| Compound | Symmetry | System | Functional | Remark | Result | experiment |
|---|---|---|---|---|---|---|
| CaIn2Te4 | I422 | - | r2SCAN+rVV10 | - | theoretical density 5.49 g/cm^3; signed distance to the hull of all other phases (positive above) 60 meV/atom; cohesive energy 3.29 eV per atom | - |
| NbWO2F6 | Cm, #8 | - | r2SCAN+rVV10 | - | transport spin polarisation Pt (negative for minority spin) 0.0 %; rms group velocity of electrons at the Fermi energy 5.38 10⁵ m/s; min. plasma freq. over all directions 0.09 eV; resistivity–mean free path product 37.8 10⁻¹⁶ Ω m²; resistivity–mean free path product along the most favorable axis 12.6 10⁻¹⁶ Ω m²; maximum plasma frequency 4.60 eV | - |
| Cs2SrP6 | P6/m, #175 | - | r2SCAN+rVV10 with independent particles and HSE06's gap | - | high-frequency dielectric constant ε∞ in the independent-particle approximation 6.69; spread of the absorption onset energy E_onset between polarisations 0.70 eV; photovoltaic efficiency limit for an absorber thickness of 500 nm 15.0 %; optical absorption coefficient α at 589 nm 1.01 per μm | - |
| NaW2O2Br6 | Immm, #71 | - | r2SCAN meta-GGA | - | minimum plasma energy over polarizations 0.06 eV; planar-surface αs 73 %; −Re(ε)/Im(ε) at a wavelength of 633 nm 0.00; reflectance R at λ = 633 nm 22 %; luminous transmittance in daylight (10 nm film) 68 % | - |
| SnAs2O6 | P-31m, #162 | - | HSE06 hybrid DFT | - | average volume per atom 12.4 Å^3/atom | - |
| RbLuZnF6 | F-43m, #216 | - | r2SCAN, of the electrons alone, at long wavelengths | - | optical refractive index 1.468; birefringence 0.000 | - |
| ThRh2 | P6_3/mmc, #194 | - | r2SCAN meta-GGA | - | ρ(300 K) 49.1 uOhm cm | - |
| LaSCl (lanthanum sulfochloride) | P4/nmm, #129 | - | HSE06 hybrid DFT | - | calculated energy gap 3.75 eV | - |
| FeP4 (iron tetraphosphide) | C2/c, #15 | - | r2SCAN meta-GGA | - | average volume per atom 14.5 Å^3/atom | FeP4 (C2221): volume = 14.13 Å³/atom (diffraction) |
| Lu2SnC | P6_3/mmc, #194 | - | r2SCAN, for the best-conducting or the mean polarisation | - | ħω at interband Im ε = 1 (best-conducting or mean polarization) 0.85 eV | - |
| Li4(I2)(TeO3)2 | P2_1/c, #14 | - | r2SCAN+rVV10 | - | calculated EP at the smallest direct gap 0.13 eV | - |
| LaB2N3 | P6_3/mcm, #193 | - | r2SCAN meta-GGA | - | theoretical density 4.85 g/cm^3; signed distance to the hull of all other phases (positive above) 39 meV/atom; cohesive energy 6.58 eV per atom | - |
| SrBr2 | Pmn21 | - | evGW0 | - | calculated energy gap 7.07 eV | - |
| NaLiSO4 (sodium lithium sulfate) | P1, #1 | - | r2SCAN meta-GGA | - | magnetization M 0.00 Bohr magnetons per atom | - |
| AgAuCl4 (silver tetrachloroaurate) | C2/c, #15 | - | HSE06 hybrid DFT | - | calculated energy gap 1.86 eV | - |
| NaScSe2 | R-3m, #166 | - | r2SCAN+rVV10 | - | ΔHf -1.85 eV per atom | - |
| Ta3Be2 | P4/mbm, #127 | wavelength: 633, thickness: 10 | DFT (PBE) | - | chroma in the L*a*b* color space 4; planar-surface αs 42 %; luminous transmittance in daylight (10 nm film) 33 %; spectral width of the hyperbolic region 0.00 eV; variation of reflectance R with polarisation at 633 nm 5 points | - |
| KLiZnSe2 | I-4m2, #119 | - | r2SCAN meta-GGA | - | average volume per atom 23.2 Å^3/atom | - |
| cubic rubidium hexaiodotellurate(IV) | - | - | r2SCAN+rVV10 with independent particles and r2SCAN+rVV10's gap, where absorption reaches 1 per μm | by direct transitions alone, 0.39 eV above the indirect gap | threshold energy hν for an absorption coefficient of 1 per micron 1.77 eV | - |
| Mg5HgGa3Al | R3m, #160 | - | r2SCAN meta-GGA | - | planar-surface αs 14 %; −Re(ε)/Im(ε) at a wavelength of 800 nm 3.81; reflectance R at λ = 800 nm 93 %; luminous transmittance in daylight (10 nm film) 25 % | - |
| CsKCl2 | P4/mmm, #123 | - | r2SCAN+rVV10 | - | theoretical density 3.35 g/cm^3; signed distance to the hull of all other phases (positive above) 33 meV/atom; cohesive energy 3.36 eV per atom | - |
| NaLiAs2 | P2_1/c, #14 | - | r2SCAN meta-GGA | - | theoretical density 3.45 g/cm^3; cohesive energy 2.64 eV per atom | - |
| BaInGeH | P3m1, #156 | - | r2SCAN meta-GGA | - | ΔHf -0.57 eV per atom | - |
| ThAsN | P4/nmm, #129 | - | r2SCAN+rVV10 | - | planar-surface αs 41 %; −Re(ε)/Im(ε) at a wavelength of 1064 nm 3.69; reflectance R at λ = 1064 nm 70 %; luminous transmittance in daylight (10 nm film) 85 %; variation of reflectance R with polarisation at 1064 nm 69 points | - |
| Cs3Tl4Ca2Cl11 | Imm2 | - | r2SCAN+rVV10 | - | ΔHf -2.00 eV per atom | - |
| CaPd2As2 | I4/mmm, #139 | - | isotropic Eliashberg theory in PBEsol | - | Tc (isotropic Migdal–Eliashberg) 1.1 K | superconducting temperature = 1.27 K (ThCr2Si2 type, collapsed tetragonal) |
| MgGa2ZrN4 | R3m, #160 | - | DFT (PBEsol) | - | magnetization M 0.00 Bohr magnetons per atom | - |
| WMoN4 | P-6m2, #187 | temperature: 300 | Boltzmann equation in r2SCAN | - | directionally averaged lattice contribution to the thermal conductivity at 300 K (DFT, r2SCAN) 129.8 W/m-K; lattice contribution to the thermal conductivity along the least conducting axis at 300 K, calculated by solving the BTE with the r²SCAN functional 96.77 W/m-K; lattice thermal conductivity anisotropy ratio κ_max/κ_min at 300 K (BTE, r2SCAN) 1.51; ⟨Γ/ω⟩ (phonon BTE, r2SCAN, 300 K) 0.2 %; proportion of κL due to wave-like phonon tunnelling at 300 K (Boltzmann equation, r2SCAN) 0.0 % | - |
| InGa2AsTe3 | Cm, #8 | temperature: 300, bands: hse06, carriers: holes, doping: 19 | r2SCAN's bands fitted to HSE06's (with spin-orbit coupling) | - | bandgap of the input band structure (HSE06 with SOC) 1.11 eV | - |
| PtSeO3 | C2/m, #12 | - | r2SCAN+rVV10 | - | static relative permittivity 6.7 | - |
| Mg6NiGe2H6 | P-3m1, #164 | - | r2SCAN meta-GGA | the magnetic order is undecided | maximum local moment m_max 0.67 μB; magnetic polarization J 0.00 T; absolute DOS spin polarization at EF 0.0 %; energy of the lowest non-ferromagnetic order relative to the ferromagnetic state -3 meV per magnetic atom | - |
| Ba2Zn2As2O | C2/m, #12 | - | r2SCAN with independent particles and r2SCAN's gap | - | high-frequency dielectric constant ε∞ in the independent-particle approximation 8.83; spread of the absorption onset energy E_onset between polarisations 0.59 eV | - |